Calculated properties

## NiTi3 [Cmcm, orthorhombic], (001) surface, d_slab = 6.1 Å
DFT (LDA) results
density of states within about 0.2 eV of the Fermi level: 1.730 states/eV per atom

## famatinite (Cu3S4Sb), Ga incorporated on the Sb sublattice, on 1 of 4 sublattice sites
r²SCAN+D3(BJ)-ATM+SOC results
substitution energy: -1.73 eV

## AlPdRhZr [I-4m2, tetragonal], (100) surface, d_slab = 8.3 Å
r²SCAN+rVV10 results
remark: doubtful: it includes the strain energy of another functional's geometry
surface energy: 2.06 J/m2

## GeH2S [Cm, monoclinic], Si incorporated on the Ge sublattice, on 1 of 9 sublattice sites
r²SCAN+rVV10 results
lattice constant a: 5.926 Å
lattice constant b: 3.420 Å
lattice constant c: 7.787 Å
mean distance from the doped site to its 3 nearest neighbours: 2.290 Å
change in volume per atom: -0.840 %

## Ba2CN2Br2 [C2/m], Se substituting for Br, 1 in 8
DFT (PBEsol) results
net spin moment of the cell: 1 μB
largest spin moment on one atom: 0.517 μB

## Mo2NiTi3 [P4/mmm, tetragonal]
hybrid DFT (HSE06) results
density of states within about 0.4 eV of the Fermi level: 0.836 states/eV per atom

## Nb3WMo2Co7 [R3m], V substituting for Mo (8-fold site), 1 in 8
DFT (r2SCAN) results
remark: doubtful: it includes the strain energy of another functional's geometry
substitution energy: -0.30 eV

## fergusonite LaNbO4 [C2/c, monoclinic], Se incorporated on the O sublattice (site 2 of 2), on 1 of 16 sublattice sites
PBE0 results
computed widest gap near the Fermi level: 4.191 eV
computed gap between filled and empty levels: 4.191 eV
experimental value: undoped LaNbO4 (monoclinic fergusonite, C2/c): band gap 4.35 eV (powder, UV-vis diffuse reflectance)